Computed values

formula & symmetry & case & lab value & method & remark & result \\
\hline
marcasite-type ruthenium diantimonide & Pnnm & - & a = 5.951, b = 6.674, c = 3.179 Å (diffraction, on the paper's own axes), density 9.063 g/cm³ (loellingite, 298 K) & r2SCAN & - & lattice parameter a 5.976 angstrom; lattice constant b 6.714 angstrom; lattice parameter c 3.214 angstrom; ρ 8.875 g cm⁻³; average nearest-neighbor distance 2.643 angstrom \\
Ba2YTaF12 & C222 & -2% uniaxial strain along [010] & - & GLLB-SC & doubtful & directionally averaged hole effective mass (harmonic mean) 3.074 m_0 \\
Bi2InSbTe6 & - & two-dimensional structure, +1% biaxial strain in its plane & - & rSCAN & doubtful & E_vac − E_CBM 4.64 eV \\
ordered Sn0.5Ge0.5 & P63/mmc & - & - & PBEsol & doubtful: it relaxed to a cell whose proportions differ from the given one's by over 8% & enthalpy of formation 0.15 eV atom⁻¹ \\
ordered Sn0.5Si0.5C & P-4m2 & - & - & LDA & - & cell volume per atom 12.4 Å3/atom \\
delta-Sb2Te & - & +1% biaxial strain in the (0001) plane & - & PBEsol & doubtful & average DOS within approximately ±0.2 eV of the Fermi level 0.078 states/eV per atom \\
fcc tungsten & - & - & W (Im-3m): volume 15.85 Å³/atom (298 K, diffraction) & GFN1-xTB (tight binding) & - & cell volume per atom 16.8 Å3/atom \\
Y2ScInN4 & R3m & -0.5% biaxial strain in the (11-20) plane & - & PBE & - & directionally averaged hole effective mass (harmonic mean) 0.438 m_0; E(ε) − E(0) 0.813 meV/atom; average in-plane stress (σxx + σyy)/2 (tensile > 0) -1.793 GPa \\
RuAl2 & P-3m1 & on the lattice of CoAl2 & - & SevenNet-0 (machine-learned potential) & without LO-TO splitting & highest phonon wavenumber at q = 0 (without LO–TO splitting) 488 cm⁻¹ \\
PtNiSi4 & R-3m & at 2.5 GPa & - & SevenNet-l3i5 (machine-learned potential) & doubtful: it relaxed to a cell whose proportions differ from the given one's by over 8% & cell volume per atom 14.4 Å3/atom \\
MgCu4O5 & I-4 & - & - & PBEsol & - & ρ 5.297 g cm⁻³; average nearest-neighbor distance 1.928 angstrom; lattice parameter a 7.222 angstrom; lattice parameter c 4.310 angstrom; mean distance d_avg of the 4 nearest atoms from the Cu site 1.933 angstrom \\
calcite-type InBO3 & R-3c & - & volume 10.36 Å³/atom (296 K, diffraction) & SevenNet-l3i5 (machine-learned potential) & - & cell volume per atom 10.9 Å3/atom \\
rhombohedral germanium telluride & - & +1.6% biaxial strain in the (11-20) plane, other dimensions held & GeTe (R3m): hole mass 0.3 m_e (2e+20 carriers per cm³, density-of-states) & PBEsol & - & directionally averaged hole effective mass (harmonic mean) 0.153 m_0; E(ε) − E(0) 4.283 meV/atom; average in-plane stress (σxx + σyy)/2 (tensile > 0) 1.577 GPa \\
TaSnS4 & P-6m2 & - & - & SCAN & - & average DOS within approximately ±0.2 eV of the Fermi level 0.441 states/eV per atom \\
trigonal GST-147 & - & +1% biaxial strain in the (0001) plane & GeSb4Te7 (amorphous): optical gap 0.5 eV (film, optical transmission) & HSE06@PBE & doubtful: the step to a band edge, which was taken from another method's bands, may not hold here & computed E_gap 0.23 eV \\
ordered Hf0.75Zr0.25O2 & Amm2 & +2% uniaxial strain along [001] & - & optB88-vdW & - & computed E_gap 4.47 eV \\